DFT results

formula, space group, system, theory, remark, result, lab value
NaCl-type CuCl, -, -, PBE+D3(BJ), doubtful: the result may have an error that comes from the set-up or the analysis, shear modulus (Hill average) 9.94 GPa; Young's modulus (Hill average) 28.86 GPa; Poisson's ratio (Hill average) 0.452, "CuCl (F-43m): Young's modulus = 24.8 GPa; CuCl (zincblende, F-43m): shear modulus = 8.78 GPa (Hill average from single-crystal stiffnesses, ultrasonic pulse), Poisson's ratio = 0.396 (Hill average from single-crystal stiffnesses, ultrasonic pulse)"
SrCd₃F₈, No. 221, at 4 GPa, PW91, -, volume 14 Å³ per atom, -
Sn₃SSeTe, No. 5, C2 order with 71% unlike pairs, PET-OMat-S (machine-learned potential), -, volume 29 Å³ per atom, -
HfZrNi₂Sn₂, No. 160, -1% uniaxial strain along [0001], PET-MAD-S 1.6+D3(BJ) (machine-learned potential), -, "energy relative to the unstrained cell 1.001 meV/atom; uniaxial stress, positive in tension -1.752 GPa", -
Sn6S, P-31c, -1% biaxial strain in the (0001) plane, GFN1-xTB (tight binding), -, "energy relative to the unstrained cell 3.107 meV/atom; mean in-plane stress, positive in tension -2.738 GPa", -
B1 HfN, -, -, DFT-r2SCAN, -, energy of formation -2.0 eV per atom, "formation enthalpy = -369.3 kJ/mol, or -1.914 eV/atom (298 K)"
SrO2, Fm-3m, at 4 GPa, DFT-r2SCAN, -, density 4.168 g/cm³; mean distance to the nearest neighbour 2.492 Å; shortest distance from Sr to another atom 2.492 Å, "SrO2 (tetragonal, I4/mmm) at ambient pressure: density = 4.71 g/cm³ (X-ray density)"
SiO₂, No. 5, -, optB88-vdW, -, volume 17 Å³ per atom, SiO2 (P3221): volume = 12.55 Å³/atom (diffraction)
Cr₂AlAs, No. 4, -1.5% biaxial strain in the (100) plane, rSCAN, doubtful, net moment 0.1 μB per atom, -
hexagonal WO₃, No. 191, -, DFT-PBE, -, elastic constant C33 559.2 GPa; elastic constant C44 59.06 GPa, -
Ba₂Ru₂N₃F₃, No. 42, -0.8% uniaxial strain along [100], DFT-PBE, -, longest distance from Ru to its first shell of neighbours 1.864 Å; mean transverse strain 0.338 %, -
FeCl₂, No. 12, on the lattice of MnCl2, rev-vdW-DF2, doubtful, density of states within about 0.4 eV of the Fermi level 0.979 states/eV per atom, -
SrSnSe₂Te, -, isolated sheet, DFT-r2SCAN, doubtful, work function 5.5 eV, -
Sr₂ZrHfO₆, No. 127, -, DFT-PBE, doubtful, hole mass (harmonic mean over directions) 2.507 m_e, -
xenotime-type LuPO₄, -, -, DFT-PBE, -, computed smallest direct gap 6.123 eV, optical gap = 8.6 eV (host exciton creation energy)
WMoN₂, No. 194, -, DFT-PBEsol, -, volume 10 Å³ per atom, -
TiSn₃S₈, No. 166, +1% uniaxial strain along [11-20], DFT-HSE06, -, computed smallest direct gap 1.311 eV, -
GeSc2S2Te2, -, sheet, rSCAN, doubtful, work function 5.4 eV, -
simple cubic Si, -, at 10 GPa, GFN1-xTB (tight binding), -, density of states within about 0.2 eV of the Fermi level 0.585 states/eV per atom; mean Fermi velocity 8.378 10⁵ m/s; shear modulus (Hill average) 75.49 GPa; Young's modulus (Hill average) 196.1 GPa; elastic constant C11 334.3 GPa; elastic constant C12 76.41 GPa, Si (Fd-3m): shear modulus = 66.6 GPa (isotropic aggregate from single-crystal data); Si (Fd-3m) at ambient pressure: Young's modulus = 165 GPa
La2YSc3O9, P4/mmm, -, DFT-r2SCAN, -, mean electron mass 0.68 electron masses, -
CdGeBr₆, -, isolated sheet, r2SCAN+SOC, -, computed smallest direct gap 1.851 eV, -
TiIrNi₂Si₄, No. 6, -, SevenNet-l3i5 (machine-learned potential), without LO-TO splitting, top optical phonon 445 cm⁻¹, -
Al₂InN₃, No. 71, -, PET-OMAD-S (machine-learned potential), -, energy of formation -0.7 eV per atom, -
Ir₂PtNiSi₄, No. 38, -3.6% biaxial strain in the (010) plane, DFT-PBEsol, -, longest distance from Ir to its first shell of neighbours 2.597 Å; strain normal to the (010) plane 8.230 %, -